First-principles data

Measurements on Al3Zr (I4/mmm) find a formation enthalpy of -196 kJ/mol (Knudsen effusion).
Q: What does PBEsol give for Al3Zr (zirconium trialuminide) [P4/mmm]?
A: The ΔH_f is -0.17 eV atom⁻¹.

Q: What does r²SCAN+D4 give for Sb2STeSe [P2/m]?
A: The ΔH_f is -0.25 eV atom⁻¹.

Q: What does LAK give for SrNbIr2Al [I-4m2]?
A: The ΔH_f is -0.74 eV atom⁻¹.

Q: What does PBEsol give for Zr6Al2P [P-62m]?
A: The ΔH_f is -0.64 eV atom⁻¹.

Q: What does WC give for NaTlSe2 [P-6m2]?
A: The ΔH_f is -0.58 eV atom⁻¹.

Q: What does optB88-vdW give for ordered ZrSe0.5S0.5 [Imma] (remark: doubtful: it includes the strain energy of another functional's geometry)?
A: The ΔH_f is -1.44 eV atom⁻¹.

Task: estimate the RPA@r²SCAN result for BaCaOsO6 [P3].
Answer: ΔH_f -1.99 eV atom⁻¹

Task: estimate the MS2 result for L21 NbCo2Sn (remark: doubtful: it includes the strain energy of another functional's geometry).
Answer: ΔH_f -0.33 eV atom⁻¹